- orthorhombic MgFeF4 (100) surface (space group Cmmm), 6.7 Å film: HSEsol electron affinity 3.51 eV
- MgCd3 (space group Pm-3m), (111) surface, 10.3 Å film: PBE work function 3.92 eV
- CuAu-ordered GaAlAs2 (space group P-4m2): PBE+D3(BJ) calculated widest gap near the Fermi level 0.819 eV, calculated gap between filled and empty levels 0.819 eV
- Hg3Mg3Se5S (space group P31m): PBEsol hole mass (harmonic mean over directions) 0.164 m_e, energy of mixing from HgMgS2 and HgMgSe2 in the P3m1 structure 8.080 meV/atom
- WAsBr, sheet, under +2% of biaxial strain in its plane: HSE06 (remark: doubtful) ionization potential 6.27 eV
- cubic Be4TeO7 (space group F-43m), neutral interstitial H atom, 48-atom cell: PBEsol (remark: doubtful) net spin moment of the cell 0.407 μB, largest spin moment on one atom 0.083 μB
- MgCdTi2O6 (space group R3): PBEsol mean electronic relative permittivity 5.694, long-wavelength refractive index (mean over directions) 2.386, birefringence (extraordinary less ordinary index) -0.138
- NaLi2N3O6 (space group Imm2): PBE static permittivity 17.9
- α-Sn (space group Fd-3m), P substituting for Sn, 1 in 32: r2SCAN lattice constant a 6.546 Å, mean distance from the doped site to its 4 nearest neighbours 2.673 Å, change in volume per atom -0.999 %
- Fe3Pt, film with its surfaces parallel to the (111) planes, about 11 Å thick: PBE density of states within about 0.2 eV of the Fermi level 1.227 states/eV per atom, spin polarisation near the Fermi level -52.75 %, largest spin moment on one atom 2.778 μB
- orthorhombic Pt2GeSi (100) surface (space group Pmn21), 7.3 Å film: PET-OMat-S (machine-learned potential) surface energy 1.18 J/m²
- IrPtNi2Si4 (space group Pm), under -1% of biaxial strain in the (100) plane (on the ordered crystal's own axes): PBEsol density of states within about 0.4 eV of the Fermi level 0.268 states/eV per atom
- CoPd (space group P-3m1), (10-10) surface, 6.8 Å film: LDA density of states within about 0.2 eV of the Fermi level 1.199 states/eV per atom, spin polarisation near the Fermi level -63.40 %, largest spin moment on one atom 1.858 μB
- tetragonal Sr2ZrSnO6 (space group P4/mbm): PBE calculated band gap 2.71 eV
- monoclinic W3MoSTe7 (space group Pm): PBE+rVV10L (remark: doubtful: it includes the strain energy of another functional's geometry) energy of formation -0.14 eV per atom
- RuIr2NiAl4 (space group R-3m): LDA energy of formation -0.85 eV per atom
- CsCl-type PtAl: optB88-vdW density of states within about 0.2 eV of the Fermi level 0.336 states/eV per atom
- tetragonal Co2HfSi2 (100) surface (space group I4/mmm), 5.5 Å film: PBEsol mean distance to the nearest neighbour 2.308 Å, distance between the film's outermost nuclei 3.992 Å, shortest distance between two atoms 2.156 Å
- SnPbSi2Ge4 (space group Pm): PBE highest zone-centre vibration of the computed cell 358.7 cm⁻¹, energy of mixing from SnSi3Ge4 and SnPb3Ge4 in the Amm2 structure 50.84 meV/atom
- trigonal Hf2ZrSe6 (space group P-31m), 2D sheet, 4 layers: r2SCAN+D3(BJ)-ATM electron affinity 5.10 eV
- monoclinic Ni3In2Sb2 (001) surface (space group C2/m), 14.9 Å film: PBEsol work function 3.95 eV
- SnSi (space group I-4m2): PBEsol resistivity times mean free path, ρλ (along c) 7.932 10⁻¹⁶ Ω m², energy of mixing from Sn and Si in the I41/amd structure 195.7 meV/atom
- rhombohedral NiFe (space group R-3m): PBEsol net moment 1.57 μB per atom [measured: Fe0.5Ni0.5 (alloy, Fm-3m): saturation moment per atom = 1.69 μB (experimental value quoted from Swartzendruber et al.)]
- trigonal CdZnSSe (space group P3m1): PBE lattice constant a 4.100 Å, lattice constant c 13.56 Å
- orthorhombic RuSbAs (space group Pmn21), Pb at the As position, under -1% of biaxial strain in the (010) plane (on the ordered crystal's own axes), 1 in 8: PBE substitution energy 1.81 eV
- carbon, substitutional P in a sheet, 1 in 32: HSE06 calculated gap between filled and empty levels 1.083 eV, net spin moment of the cell 1 μB, largest spin moment on one atom 0.107 μB
- gallium monoselenide, 2D sheet, under +2% of biaxial strain in its plane: r2SCAN ionization potential 6.04 eV
- NbSiAs, film with its surfaces parallel to the (100) planes, about 10 Å thick, with Ga for the outermost As: LDA calculated band gap 0.00 eV
- In3GaAl4O12 (space group R3): MACE-MPA-0 (machine-learned potential) volume 10.3 Å³ per atom
- orthorhombic Hf3CN2 (space group Immm): SevenNet-l3i5 (machine-learned potential) bulk modulus 240 GPa
- rhombohedral Sc2AlGaO6 (space group R3): LAK calculated band gap 5.66 eV
- rhombohedral InGaAsBi (space group R3m): PBEsol volume 30.1 Å³ per atom